Task: estimate the GW (G0W0 from PBEsol) result for BaAl₂Hf₂O₈ (P3̄).
Answer: computed Eg 6.06 eV

Q: What does DFT-HSE06 give for In₅N₂P₂Sb (R3m) (at p = 3 GPa)?
A: The computed Eg is 0.00 eV.

Task: estimate the DFT-r2SCAN result for Eu2AgAuAs2 (P-6m2) (+3% uniaxial strain along [1-100]).
Answer: computed Eg 0.00 eV

Task: estimate the evGW0@r2SCAN result for Ti₄Co₃IrSb₄ (P4̄3m).
Answer: computed Eg 1.29 eV

Task: estimate the DFT-PBEsol result for NbMo2Ge2Si4 (Fmm2).
Answer: computed Eg 0.00 eV

Q: What does DD-PBE0 give for ordered Hf₀.₅Zr₀.₅O₂ (Cmmm)?
A: The computed Eg is 5.63 eV.

As measured, unstrained MgSiP2 (chalcopyrite, I-42d) has a band gap of 2.03 eV (298 K, pseudodirect, E perpendicular to c, photoconductivity).
Task: estimate the DD-PBE0 result for chalcopyrite MgSiP2 (I-42d) (+1% uniaxial strain along [100], other dimensions held).
Answer: computed Eg 1.92 eV

Q: What does revPBE0 give for Hf₃Si₃N₈ (C2)?
A: The computed Eg is 3.70 eV.

Experimentally, SrCuSeF (P4/nmm) has an optical gap of 2.8 eV (at an unstated temperature, by optical transmission, on a film).
Task: estimate the RS-DDH result for SrCuSeF (P4/nmm) (biaxially strained by +1.5% in the (001) plane).
Answer: computed Eg 2.54 eV

Task: estimate the DFT-HSE06 result for BaTl2Se2O8 (R-3m).
Answer: computed Eg 5.48 eV

Task: estimate the DFT-HSE06 result for WMoSeTe3 (P3m1).
Answer: computed Eg 0.73 eV

Task: estimate the r2SCANh result for Mg2CdZnS4 (Cm).
Answer: computed Eg 3.28 eV